At the r2SCAN+rVV10 level, Fe$_{3}$Co$_{3}$Si$_{2}$ in #132 shows a maximum local magnetic moment of 2.91 μB, a saturation magnetic polarisation J$_{s}$ of 1.49 T, a magnitude of the spin polarization at the Fermi level of 49 % and an energetic preference for ferromagnetism over the lowest-lying alternative ordering of 152 meV per magnetic atom. As measured, Fe1.5Co1.5Si (alloy, Fm-3m) has a saturation moment per atom of 1.405 μB (1.8 K, SQUID magnetometry).
At the PBE level, CsSb$_{2}$F$_{7}$ in #15 shows a magnetic moment of 0.00 μ_B/atom.